According to vdW-DF3-opt2, the (10-10) surface of Nb2Ni3Si (P63/mmc) (12.5 Å film) (remark: doubtful: it includes the strain energy of another functional's geometry) has an E_surf of 2.71 J m-2.

At the HSE12 level, AuZn2Ga(110) (P4/mmm, #123) (9.8 Å film) shows a DOS near E_F (about ±0.2 eV) of 0.194 states/eV per atom.

At the DFT-HSE06 level, the neutral Nb vacancy (5-fold site) in Hf2Nb2CN2 (Imm2, #44) (35-atom cell, from the pure elements) (remark: doubtful: it includes the strain energy of another functional's geometry) shows an E_form of 4.15 eV.

According to DFT-r2SCAN, Mo at the Zr position (site 1 of 3) in HfZr5N6 (P-6m2, #187) (1 in 20) has a DOS near E_F (about ±0.4 eV) of 0.264 states/eV per atom.

At the SOGGA level, O at the N position (site 2 of 3) in Zr3Nb2MoN6 (P-6m2, #187) (16.7% O) shows a DOS near E_F (about ±0.4 eV) of 0.397 states/eV per atom.

As measured, AgInS2 (Pna21) has a band gap of 1.94 eV (powder, diffuse reflectance). According to DFT-PBEsol, silver indium sulfide (Pna21, #33) has a theoretical E_gap of 0.39 eV.

According to PBEsol+DMFT, Ta3Ru (Pm-3n, #223) has a largest persistent d-electron local moment in the paramagnet of 0.087 μ_B and a largest unscreened (instantaneous) d-shell local moment of 1.549 μ_B.

According to DFT-HSE06, a (001) film of SrCa4Au2 (about 8 Å thick (on the ordered crystal's own axes)) (remark: doubtful: this k-mesh is coarse for a metal) has a vacuum work function of 2.49 eV.

At the DFT-HSE06 level, Ba4SrTa4O15 (P-3m1, #164) shows a crystal density of 7.812 g/cm³, an average nearest-neighbour interatomic distance of 2.086 Å, a unit-cell edge length a of 5.760 Å, a c-axis length of 11.84 Å, a mean bond length at the Ba site for 9-fold coordination of 2.844 Å and a mean bond length at the Sr site for 9-fold coordination of 2.806 Å.

According to HSE12s+SOC, a two-dimensional crystal of ReSeTe has a CBM depth below vacuum of 3.74 eV.

At the MACE-MPA-0 (machine-learned potential) level, Mg2Cd2S3Te(11-20) (R3m, #160) (6.3 Å film) shows an E_surf of 0.36 J m-2.

At the r²SCAN+rVV10 level, Ca2NiCuSn4(010) (Amm2, #38) (10.9 Å film) shows a DOS near E_F (about ±0.2 eV) of 0.421 states/eV per atom.